DFT results

Task: estimate the HSE06 hybrid DFT result for TaBiBa₂O₆ in C2/m.
Answer: cell volume per atom 15.7 Å^3/atom

Task: estimate the HSE06 hybrid DFT result for HfWTi2Si4 in Pmm2.
Answer: cell volume per atom 15.4 Å^3/atom

Q: What does r2SCAN meta-GGA give for Y₆CdMgSi₄ in P4/mmm?
A: The cell volume per atom is 23.4 Å^3/atom.

Task: estimate the GGA-PBEsol result for NpSbS in P4/nmm.
Answer: cell volume per atom 22.1 Å^3/atom

Q: What does MS-B86bl give for rutile SnO₂?
A: The cell volume per atom is 12.4 Å^3/atom.
Experimentally, it has a volume of 11.92 Å³/atom (diffraction).

Task: estimate the GGA-PBEsol result for Sc₂Y₅LaO₁₂ in P1 (at 3 GPa).
Answer: cell volume per atom 14.0 Å^3/atom

Task: estimate the EAM (force field) result for Fe₄Pd in C2/m.
Answer: cell volume per atom 12.1 Å^3/atom

Q: What does PET-MAD-S 1.6 (machine-learned potential) give for MoCa₂SrN₄ in Pmn2₁?
A: The cell volume per atom is 17.4 Å^3/atom.

Task: estimate the r2SCAN meta-GGA result for Mo3Hg in Pm-3n.
Answer: cell volume per atom 16.4 Å^3/atom

Task: estimate the GGA-PBEsol result for 8H-ZnS (-2.4% biaxial strain in the (11-20) plane).
Answer: cell volume per atom 18.7 Å^3/atom
In the lab, unstrained ZnS (8-layer polytype, P63mc) shows a volume of 19.71 Å³/atom (diffraction).

Task: estimate the r2SCAN meta-GGA result for NbGaBa₂O₆ in Fm3̄m.
Answer: cell volume per atom 13.1 Å^3/atom

Task: estimate the r2SCAN meta-GGA result for Y2Hf2Co3 in R-3m.
Answer: cell volume per atom 19.5 Å^3/atom

Q: What does GGA-PBEsol give for AgRu₅MoW in Amm2?
A: The cell volume per atom is 14.1 Å^3/atom.

Task: estimate the r2SCAN meta-GGA result for ZnCu₂GeTe₄ in C2.
Answer: cell volume per atom 27.2 Å^3/atom

Q: What does GGA-PBEsol give for In₃Pd₄La₂Si in P4̄m2?
A: The cell volume per atom is 21.3 Å^3/atom.

Q: What does r²SCAN+rVV10 give for Ga₄Pb₄GeS₁₂ in P4̄2₁c (+3.6% biaxial strain in the (001) plane)?
A: The cell volume per atom is 24.5 Å^3/atom.
Experimentally, unstrained Ga4Pb4GeS12 (P-421c) has a volume of 23.43 Å³/atom (293 K, diffraction).

Q: What does r2SCAN meta-GGA give for CdMgGe in F4̄3m (+0.75% uniaxial strain along [111])?
A: The cell volume per atom is 22.1 Å^3/atom.

Q: What does GGA-PBEsol give for Al₅Ga₃PAs₇ in Pm?
A: The cell volume per atom is 22.5 Å^3/atom.

Q: What does r²SCAN+D3(BJ) give for orthorhombic CuGeO₃ in Pmma?
A: The cell volume per atom is 11.7 Å^3/atom.
In experiments on CuGeO3 (Pmma), the volume is 11.95 Å³/atom (diffraction).

Q: What does PET-OMAD-S (machine-learned potential) give for InMo₆Si in P4/mmm?
A: The cell volume per atom is 15.4 Å^3/atom.

Task: estimate the PET-OMat-S (machine-learned potential) result for Pd3Si4 in C2/m (+2% biaxial strain in the (001) plane).
Answer: cell volume per atom 16.3 Å^3/atom

Task: estimate the GGA-PBEsol result for La₂O₃ in Pnma.
Answer: cell volume per atom 15.4 Å^3/atom
As measured, La2O3 (Ia-3) has a volume of 18.62 Å³/atom (diffraction).

Q: What does r²SCAN+D3(BJ) give for ordered TiSe₁.₅Te₀.₅ in P6̄m2 (-1.2% uniaxial strain along [0001])?
A: The cell volume per atom is 23.1 Å^3/atom.

Task: estimate the r2SCAN meta-GGA result for ZnAuAg3 in Cm.
Answer: cell volume per atom 16.7 Å^3/atom

Q: What does GGA-PBEsol give for ordered HgS₀.₅Te₀.₅ in Pmc2₁?
A: The cell volume per atom is 29.7 Å^3/atom.

Q: What does HSE06+D3 give for C12H8N2O4 in P-1 (at 1 GPa)?
A: The cell volume per atom is 9.0 Å^3/atom.
In the lab, C12H8N2O4 (P-1) at ambient pressure shows a volume of 9.78 Å³/atom (298 K, diffraction).

Task: estimate the r2SCAN meta-GGA result for ZnPb₂Ge₂O₇ in P4̄2₁m.
Answer: cell volume per atom 15.3 Å^3/atom

Q: What does HSE06 hybrid DFT give for C13H11Br2N2Sb in Cm?
A: The cell volume per atom is 14.9 Å^3/atom.
Experimentally, C13H11Br2N2Sb (Cm) has a volume of 12.23 Å³/atom (120 K, diffraction).

Q: What does GGA-PBEsol give for Fe₉PdPt₂ in P4/mmm?
A: The cell volume per atom is 12.4 Å^3/atom.

Q: What does r2SCAN meta-GGA give for IrMg₂Ca in Cmcm (-0.5% biaxial strain in the (001) plane)?
A: The cell volume per atom is 21.9 Å^3/atom.

Task: estimate the HSE06 hybrid DFT result for PbZrO3 in R-3 (+1.5% uniaxial strain along [0001]) (remark: doubtful: it relaxed to a cell whose proportions differ from the given one's by over 8%).
Answer: cell volume per atom 19.3 Å^3/atom
Measurements on unstrained PbZrO3 (Pbam) find a volume of 14.25 Å³/atom (300 K, diffraction).

Q: What does r2SCAN meta-GGA give for body-centered tetragonal In (+1% uniaxial strain along [001])?
A: The cell volume per atom is 26.4 Å^3/atom.
When unstrained In (I4/mmm) is measured, the volume is 26.14 Å³/atom (diffraction).